DFT results

compound; symmetry; system; lab value; method; result
wurtzite AlN; P63mc; -; shear modulus 130.8 GPa, Young's modulus 300 GPa (ceramic, 95% purity, zero open porosity), C11 410 GPa, C12 140 GPa (hexagonal, single crystal, extracted by fitting measured SAW data, surface acoustic wave velocities), C13 100 GPa; PBEsol; "Voigt–Reuss–Hill shear modulus 120.2 GPa; modulus of elasticity (Hill average) 300.8 GPa; single-crystal elastic constant C11 380.7 GPa; single-crystal elastic constant C12 136.0 GPa; single-crystal elastic constant C13 106.0 GPa"
MgAl2HfO6; R32; -; -; MACE-MPA-0+D3(BJ) (machine-learned potential); V/N 9 Å3/atom
CoCuSn2; P-3m1, no. 164; -1.6% biaxial strain parallel to (11-20); -; PBEsol; V/N 17 Å3/atom
Cd5ZnS6; P3m1, no. 156; -0.5% biaxial strain parallel to (0001); -; PBE; V/N 25 Å3/atom
CaTiO3; Pm-3m, no. 221; -; CaTiO3 (perovskite, Pnma): formation enthalpy -1660.8 kJ/mol, or -3.4426 eV/atom (298 K); LDA; formation energy from the elements -3.5 eV atom⁻¹
Cd4AlVO8; P2/m; -; -; RPBE; calculated Eg (direct) 0.514 eV
MnMoB2; I-4m2, no. 119; -; -; PBEsol; "crystallographic density Dx 7.811 g/cm³; average distance from each atom to its closest neighbor 2.014 Å; a-axis length 3.035 Å; lattice parameter c 15.93 Å; mean bond length between the Mn site and its 7 nearest neighbours 2.172 Å"
cubic double perovskite Sr2CrWO6; -; -; -; PBE; magnetization M 0.2 μB/atom
TaWCN; R3m; -; -; PET-MAD-S 1.6 (machine-learned potential); formation energy from the elements -0.4 eV atom⁻¹
BiSbSTe2; R3m, no. 160; -; -; PET-OMat-S (machine-learned potential); lowest optical phonon frequency at Γ (imaginary shown as negative) -52.92 cm-1
PbCdTe2; Cm, no. 8; -; -; PBE; me* 0.78 m_0
2H-GaSb; -; -; GaSb (P63mc): band gap 0.84 eV (nanostructure, monochromated valence EELS onset); HSE06@PBE; calculated Eg (direct) 0.675 eV